Computed values

When Mg₂CdZn₅O₈ (No. 160) (biaxially strained by +1.5% in the (0001) plane) is calculated with SevenNet-0 (machine-learned potential), the volume is 13 Å³/atom.
We ran SevenNet-0 (machine-learned potential) on Cs₃CoBr₅ (No. 140) (biaxially strained by +1% in the (001) plane) and found that its volume is 42 Å³/atom. When unstrained Cs3CoBr5 (I4/mcm) is measured, the volume is 37.39 Å³/atom (diffraction).